1T-platinum(IV) sulfide, at 300 K by r²SCAN+rVV10 => lattice contribution to the thermal conductivity parallel to a 130 W m-1 K-1, lattice contribution to the b-axis thermal conductivity 130 W m-1 K-1, c-axis phonon thermal conductivity kph 5.9 W m-1 K-1 [lab value: PtS2 (P-3m1): thermal conductivity = 85.6 W/(m K) (film, 4 nm, in the basal plane, 295 K, optothermal Raman)]
Sr4Cu2O7 (P21/c), at 300 K by r2SCAN => κL 4.0 W m-1 K-1, κL (isotopically pure) 4.0 W m-1 K-1, lattice contribution to the thermal conductivity with 100 nm grains 2.8 W m-1 K-1, lattice thermal diffusivity αL 1.6 mm²/s, CV 2.50 MJ/(m³ K), Cv-weighted anharmonic phonon linewidth as % of frequency 2.8
Sr10MgRu4O20 (I4/m), at 300 K by r2SCAN => κL 3.7 W m-1 K-1, κL (isotopically pure) 3.7 W m-1 K-1, lattice contribution to the thermal conductivity with 100 nm grains 2.7 W m-1 K-1, lattice thermal diffusivity αL 1.5 mm²/s, CV 2.49 MJ/(m³ K), Cv-weighted anharmonic phonon linewidth as % of frequency 2.6
B2AsP (I-42d), at 300 K by r2SCAN => κL 260 W m-1 K-1, κL (isotopically pure) 270 W m-1 K-1, lattice contribution to the thermal conductivity with 100 nm grains 41 W m-1 K-1, lattice thermal diffusivity αL 130 mm²/s, CV 2.08 MJ/(m³ K), Cv-weighted anharmonic phonon linewidth as % of frequency 0.12